Simulation summary

We ran PBE+U on Mn1 O4 Ti1 Tl1 (space group Pnma) and found that its mean atomic volume is 14 A^3/atom.

When Li8HfO6 (space group R-3) is calculated with LAK, the mean atomic volume is 9 A^3/atom.

We ran r2SCAN+D3(BJ) on Mo3 Nb1 S8 (space group Pmm2) and found that its mean atomic volume is 18 A^3/atom.

As measured, Cs2 Ge3 O9 Ti1 (P63/m) has a volume of 15.46 Å³/atom (diffraction). We ran PET-MAD-S 1.6 (machine-learned potential) on Cs2 Ge3 O9 Ti1 (space group P6₃/m) and found that its mean atomic volume is 16 A^3/atom.

We ran MACE-MPA-0 (machine-learned potential) on Cu2SiO4 (space group I41/amd) (+1.5% uniaxial strain along [001]) (remark: doubtful: it relaxed to a cell whose proportions differ from the given one's by over 8%) and found that its mean atomic volume is 12 A^3/atom.

When Ba1 Ni1 O3 Sr1 (space group Imm2) (at a pressure of 3 GPa) is calculated with PET-OMat-S (machine-learned potential), the mean atomic volume is 16 A^3/atom.

When Ag5 F6 Li1 (space group P3̄m1) is calculated with DFT-PBE, the mean atomic volume is 14 A^3/atom.

When AuAl3 (space group Fm-3m) is calculated with DFT-PBE, the mean atomic volume is 17 A^3/atom.

We ran DFT-PBE on C5 Pb1 Si5 Sn1 (space group P3) and found that its mean atomic volume is 14 A^3/atom.

When C1 Hf1 O6 Si1 (space group P1) ((100) in-plane biaxial strain of +2%) is calculated with DFT-PBEsol, the mean atomic volume is 12 A^3/atom.

As measured, unstrained BaTiO3 (R3m) has a volume of 12.83 Å³/atom (diffraction). We ran AM05 on rhombohedral barium titanium oxide ((0001) in-plane biaxial strain of +1%) and found that its mean atomic volume is 13 A^3/atom.

We ran DFT-PBEsol on Al2 Ga1 In1 N4 (space group P6̄m2) (at a pressure of 8 GPa) and found that its mean atomic volume is 11 A^3/atom.

We ran PET-OMAD-S (machine-learned potential) on As4 Ta1 W1 (space group Cmmm) and found that its mean atomic volume is 16 A^3/atom.

When C5 Ta1 Ti4 (space group I4/mmm) ((100) in-plane biaxial strain of +1.6%) is calculated with PET-MAD-S 1.6 (machine-learned potential), the mean atomic volume is 11 A^3/atom.

We ran SevenNet-0 (machine-learned potential) on PtNi3Si4 (space group Pm) and found that its mean atomic volume is 13 A^3/atom.

We ran PBE+U on Mg2Ni2Nb2O9 (space group P-3c1) and found that its mean atomic volume is 11 A^3/atom.

We ran DFT-PBEsol on Cs1 F2 Rb1 (space group P4/mmm) and found that its mean atomic volume is 21 A^3/atom.

We ran DFT-PBE on MgHg2N2 (space group I4/mcm) and found that its mean atomic volume is 18 A^3/atom.

We ran PBE+D3(BJ) on Ga4 S1 Se3 (space group P3m1) (uniaxial strain ε = -1% along [11̄00]) and found that its mean atomic volume is 24 A^3/atom.

When As1 In4 N1 P2 (space group R3m) is calculated with DFT-PBE, the mean atomic volume is 25 A^3/atom.

When BaSrFeBiSe6 (space group F-43m) (at 0.5 GPa) is calculated with DFT-PBE, the mean atomic volume is 28 A^3/atom.

In experiments on TiO2 (P42/mnm), the volume is 10.39 Å³/atom (diffraction). We ran GFN1-xTB (tight binding) on TiO2-II (space group Pbcn) and found that its mean atomic volume is 9 A^3/atom.

When rock-salt aluminium phosphide is calculated with PET-OMAD-S (machine-learned potential), the mean atomic volume is 16 A^3/atom.

When Al1 Cr1 N3 W1 (space group R32) is calculated with DFT-PBEsol, the mean atomic volume is 9 A^3/atom.

We ran PET-OMAD-S (machine-learned potential) on SnSi4 (space group R-3m) and found that its mean atomic volume is 23 A^3/atom.

When Nb₂CAs MAX phase (space group P6₃/mmc) ((0001) in-plane biaxial strain of -2.4%) is calculated with DFT-PBEsol, the mean atomic volume is 14 A^3/atom.

We ran GFN1-xTB (tight binding) on Co4 Ge1 Si3 (space group R3) ((0001) in-plane biaxial strain of -1.5%) and found that its mean atomic volume is 11 A^3/atom.

Measurements on unstrained TiO (C2/m) find a volume of 10.80 Å³/atom (diffraction). We ran GFN1-xTB (tight binding) on monoclinic titanium(II) oxide (space group C2/m) ((001) in-plane biaxial strain of -3%) (remark: doubtful: it relaxed to a cell whose proportions differ from the given one's by over 8%) and found that its mean atomic volume is 11 A^3/atom.

When Al1 Bi2 O6 Sc1 (space group P4/mmm) is calculated with revPBE, the mean atomic volume is 12 A^3/atom.

When Cs2Ba3Sr3 (space group R3m) (-1% uniaxial strain along [0001]) is calculated with PET-OMat-S (machine-learned potential), the mean atomic volume is 67 A^3/atom.

Experimentally, GeS2 (I-42d) has a volume of 22.88 Å³/atom (diffraction). We ran DFT (LDA) on tetragonal GeS2 (space group I-42d) and found that its mean atomic volume is 22 A^3/atom.

We ran MACE-MPA-0+D3(BJ) (machine-learned potential) on La1 Na1 O6 Zr2 (space group P4/mmm) and found that its mean atomic volume is 14 A^3/atom.